DFT results

| formula | space group | case | measured | functional | remark | result |
|---|---|---|---|---|---|---|
| AgAl | R-3m, #166 | (11-20) facet, t_film = 7.3 Å | - | DFT (PBE) | - | work function φ 4.37 eV |
| ordered SrSe0.25S0.75 | Pm-3m, #221 | - | - | DFT (PBE) | - | incompressibility 47 GPa |
| In2Al2N3P | Pmm2, #25 | - | - | optB88-vdW | - | density of states within about 0.4 eV of the Fermi energy 0.070 states/eV per atom |
| Hf2ZrSe3S3 | - | free-standing 2D crystal | - | PW91 | doubtful: the cell and its end members may not have kept one structure | mixing energy relative to isostructural Hf2ZrSe6 and Hf2ZrS6 sheets -0.580 meV atom⁻¹ |
| ordered MgSe0.25Te0.75 | Cm, #8 | (010) facet, t_film = 9.0 Å | - | DFT-LDA | - | CBM depth below vacuum 3.55 eV |
| ZnSnO3 | C2/m | (001) surface, 17.4 Å film | - | DFT (PBE) | - | CBM depth below vacuum 6.22 eV |
| Si5CGe4 | R3m | (11-20) surface, 7.5 Å film | - | r2SCAN meta-GGA | - | work function φ 4.97 eV |
| rutile VO2 | P42/mnm, #136 | (100) facet, t_film = 11.3 Å | - | DFT (PBEsol) | - | surface energy γ 0.71 J/m^2 |
| ScSbSe2Te | R3m, #160 | iodine substituting for selenium (6-fold site), 1/14 substitution | - | PBE+D3(BJ) | - | energy of substitution 0.96 eV |
| TlPbI3 | Cmcm | (110) surface, 13.1 Å film | - | MACE-MPA-0 (machine-learned potential) | - | surface energy γ 0.12 J/m^2 |
| ordered CuS0.5Te0.5 | P4mm, #99 | free-standing 2D crystal, 2-layer-thick film | - | PBE+D3(BJ) | - | average nearest-neighbor distance ⟨dNN⟩ 2.372 Å; vertical height h between the lowest and highest atoms 8.865 Å; mean interlayer d-spacing 5.578 Å |
| ordered Al0.5Ga0.5N | - | free-standing 2D crystal | - | HSE06 hybrid DFT | - | CBM depth below vacuum 2.24 eV |
| ScAgS2 | R3m, #160 | (11-20) facet, t_film = 5.5 Å | - | PET-OMAD-S (machine-learned potential) | - | surface energy γ 0.65 J/m^2 |
| Bi2O2S | I4/mmm, #139 | (100) facet, t_film = 3.8 Å | - | DFT (PBE) | doubtful: it includes the strain energy of another functional's geometry | surface energy γ 0.26 J/m^2 |
| Zn2PI | R3m | sheet, 4 layers | - | revPBE+D3(BJ) | doubtful | valence band maximum below the vacuum level 3.88 eV |
| NbS2 | - | free-standing 2D crystal | - | DFT (PBEsol) | - | work function φ 5.40 eV |
| ferroelectric LiNbO3 | R3c | (11-20) surface, 10.3 Å film | - | HSE06@PBE | - | valence band maximum below the vacuum level 8.15 eV |
| AlGaMgO4 | R3m, #160 | (11-20) facet, t_film = 6.3 Å | - | HSEsol | - | calculated minimum vertical band gap 4.048 eV |
| ordered In0.5Ga0.5Se0.5Te0.5 | C2, #5 | - | - | MACE-MPA-0 (machine-learned potential) | - | formation energy per atom -0.37 eV/atom |
| ordered Al0.875In0.125P0.25As0.25Sb0.5 | Cm, #8 | - | - | PET-OMat-S+D3(BJ) (machine-learned potential) | - | mean atomic volume 25.7 Å^3/atom |
| Li2PNbS6 | R3, #146 | - | - | r2SCAN meta-GGA | doubtful: it includes the strain energy of another functional's geometry | formation energy per atom -0.80 eV/atom |
| Pd5CdAs | P4/mmm, #123 | zinc substituting for palladium (12-fold site), 10% Zn-doped | - | DFT (PBEsol) | - | density of states within about 0.4 eV of the Fermi energy 0.263 states/eV per atom |
| PdNi3Si4 | Pm, #6 | - | - | DFT (PBEsol) | - | length of lattice vector a 5.249 Å; length of lattice vector b 3.352 Å; lattice parameter c 5.693 Å; theoretical density 6.546 g/cc; average nearest-neighbor distance ⟨dNN⟩ 2.297 Å; Ni–neighbour distance averaged over the 10 closest atoms 2.499 Å |
| ordered Hg0.5Cd0.5Se0.5Te0.5 | R3m, #160 | (11-20) facet, t_film = 4.6 Å | - | DFT (PBE) | - | CBM depth below vacuum 3.82 eV |
| A-type Y2O3 | P-3m1 | As substituting for O (6-fold site), under +1% of biaxial strain in the (0001) plane, 1 in 18 | - | DFT (PBE) | - | energy of substitution 6.53 eV |
| Li3PS2Se2 | P-421m | (100) surface, 6.2 Å film | - | SevenNet-l3i5 (machine-learned potential) | - | surface energy γ 0.17 J/m^2 |
| β-brass (CuZn) | Pm-3m | Hf substituting for Zn, 1 in 16 | - | DFT (PBEsol) | - | length of lattice vector a 2.937 Å; mean dopant–neighbour distance over the 8 closest atoms 2.634 Å; relative change in mean atomic volume 2.624 % |
| CsTaTe3 | P63/mmc, #194 | thallium substituting for cesium, 1/6 substitution | - | DFT (PBEsol) | doubtful: the cells may differ in a second way, such as a distortion that only some of them made, so their differences needn't come from the stated change | density of states within about 0.4 eV of the Fermi energy 0.405 states/eV per atom |
| wurtzite AlN | P63mc | neutral Al interstitial, 36-atom cell, Al-rich | - | PET-OMat-S (machine-learned potential) | - | defect formation energy 8.63 eV |
| ZrWC2 | P-6m2, #187 | (11-20) facet, t_film = 7.6 Å | - | DFT (PBEsol) | - | density of states within about 0.2 eV of the Fermi energy 0.518 states/eV per atom |
| ordered Ta0.5Nb0.5N | Pm, #6 | - | - | DFT (PBE) | - | density of states within about 0.4 eV of the Fermi energy 0.128 states/eV per atom |
| 1T-TiTe2 | P-3m1, #164 | free-standing 2D crystal, 2-layer-thick film | TiTe2 (1T-CdI2 type, P-3m1): work function 5.5 eV ((001) face, very-low-energy electron diffraction) | DFT-LDA | - | work function φ 5.09 eV |